DFT results

crystal; symmetry; case; theory; remark; result; experimental value
KRb2Cu3P2; R-3m; -; r2SCAN; -; harmonic mean of the directional hole effective masses 1.165 m0; -
Ga4NAs3; Pmm2; -; PBEsol; -; average volume per atom 19.3 Å³ per atom; -
K4TeSe; P4/mmm; on the lattice of Rb4TeSe; HSE06; -; calculated minimum direct band gap 2.570 eV; -
Sc6WO12; R-3; -; SevenNet-0 (machine-learned potential); -; average volume per atom 11.7 Å³ per atom; volume = 11.64 Å³/atom (diffraction)
Rb2SrO2; P-3m1; -; SevenNet-l3i5 (machine-learned potential); -; "elastic stiffness c11 53.31 GPa; elastic stiffness c12 17.70 GPa; elastic stiffness c13 0.01 GPa; elastic stiffness c33 -0.01 GPa; elastic stiffness c44 -0.01 GPa"; -
Rb2CdZrO4; I-4; -; AK13; doubtful; harmonic mean of the directional hole effective masses 3.002 m0; -
GaIn4P2As3; Imm2; -; r2SCAN; without LO-TO splitting; maximum zone-center phonon frequency (no LO-TO splitting) 329 cm-1; -
β-PdCu; -; at p = 12 GPa; r2SCAN; without LO-TO splitting; maximum zone-center phonon frequency (no LO-TO splitting) 243 cm-1; -
ZrMoN; P4/nmm; ε_[110] = +1%, uniaxial; r2SCAN; -; average volume per atom 13.5 Å³ per atom; -
ZnCuTeF; P4/nmm; -; HSE06; -; ΔE_f -0.82 eV/atom; -
Mg6SiO8; Fm-3m; -; PET-OMat-S (machine-learned potential); -; average volume per atom 9.9 Å³ per atom; -
ordered K0.5Li0.5CuBr2; I222; ε_[010] = +1%, uniaxial; HSE06; -; average volume per atom 29.6 Å³ per atom; -
NiAs-type MgS; -; -; PET-MAD-S 1.6 (machine-learned potential); -; "mean κ_lat (T = 300 K) 10.62 W/mK; phonon thermal conductivity κ_ph in the plane normal to c at room temperature 10.04 W/mK; c-axis lattice thermal conductivity at room temperature 11.77 W/mK; average lattice thermal conductivity of the isotopically pure crystal at room temperature 11.26 W/mK"; -
Cs3At2IBr3Cl3; Cm; -; r2SCAN; without LO-TO splitting; maximum zone-center phonon frequency (no LO-TO splitting) 234 cm-1; -
ordered Sc0.5In0.125Al0.375N; R3m; -; PBEsol; -; "harmonic mean of the directional hole effective masses 0.574 m0; Voigt–Reuss–Hill shear modulus 154.6 GPa; Hill-averaged Young's modulus 376.2 GPa; elastic stiffness c11 437.6 GPa; elastic stiffness c12 127.6 GPa"; -
Sr3P2; P-3m1; -; PET-MAD-S 1.6 (machine-learned potential); doubtful: it relaxed to a cell whose proportions differ from the given one's by over 8%; average volume per atom 31.2 Å³ per atom; -